First-principles data

Compound; Symmetry; Theory; Bulk modulus K [GPa]; measured
Mn4OF6; P42/nmc; r2SCAN+U; 110; -
Ca3TlN; Pm-3m; r2SCAN+rVV10; 55; -
NpTaO4; C2/c, no. 15; r2SCAN; 147; -
Cu8Ge; Cmcm; r2SCAN+rVV10; 163; -
AgAlP2Se6; C2, no. 5; r2SCAN+rVV10; 32; -
Ti3RhC2; P63/mmc, no. 194; r2SCAN; 221; -
Ca3Au4Ga4; Immm, no. 71; r2SCAN; 77; -
pentatitanium trisilicide; P63/mcm, no. 193; r2SCAN; 148; bulk modulus 140 GPa (single crystal, Hill average of elastic constants measured by resonance)
manganese(II) hexacyanoferrate(II); P-31m, no. 162; r2SCAN; 72; -
TiAg3; P4/nmm, no. 129; r2SCAN; 108; -
Ce2NiAl4Ge2; I4/mmm, no. 139; r2SCAN; 84; -
CdIn2GeAs4; I-4, no. 82; r2SCAN; 59; -
LaRh2Zn4; I4/mmm, no. 139; r2SCAN; 125; -
Ti3NiZn2; P4/mmm, no. 123; r2SCAN; 129; -
HfPd7P2; I4/mmm, no. 139; r2SCAN; 181; -
Hf7WN8; Fm-3m, no. 225; r2SCAN+rVV10; 297; -